How well do first-principles methods describe C4H6S4 (P21/c)?

Volume: expt.: 13.47 Å³/atom (293 K, diffraction) | calculated: rVV10 12.63 Å³/atom; HSE06+D3(BJ) 12.62 Å³/atom; r2SCAN+D3(BJ) 12.61 Å³/atom; vdW-DF2 13.72 Å³/atom; r2SCAN+rVV10 12.5 Å³/atom